| Compound | Space group | Method | Result | measured |
|---|---|---|---|---|
| CdCr$_2$S$_4$ thiospinel | - | r2SCAN+rVV10 | mean atomic volume 19 Å3/atom | volume = 19.05 Å³/atom (diffraction) |
| Ru$_2$P | Pnma, orthorhombic | PBE | average DOS within approximately ±0.4 eV of the Fermi level 0.897 states/eV per atom | - |
| Ti$_2$Pt$_2$GeSi | Pmn2$_1$, orthorhombic | MACE-MPA-0 (machine-learned potential) | minimum optical phonon frequency ω$_{min}$ at the Γ point (imaginary modes negative) 72.02 1/cm | - |
| In$_4$Te$_2$SeS | P3m1, trigonal | MACE-MPA-0+D3(BJ) (machine-learned potential) | mean atomic volume 32 Å3/atom | - |